HfPtAl (P-62c): theory against experiment

### Lattice constant c
| source | value | notes |
|---|---|---|
| r2SCAN | 7.162 Å | calculated |
| experiment | 7.115 Å | polycrystal, X-ray powder diffraction |

### Lattice constant a
| source | value | notes |
|---|---|---|
| r2SCAN | 7.1 Å | calculated |
| experiment | 7.092 Å | polycrystal, X-ray powder diffraction |